Computed values

1. WMoS4 (#6): HSE06@PBE computed minimum direct band gap 2.091 eV; vs experiment: WMoS4 (alloy, P63/mmc): smallest direct gap = 1.85 eV (photoluminescence)
2. ScAl3N4 (#156), (11-20) slab, slab thickness = 8.0 Å: HSE06 hybrid DFT computed minimum direct band gap 3.572 eV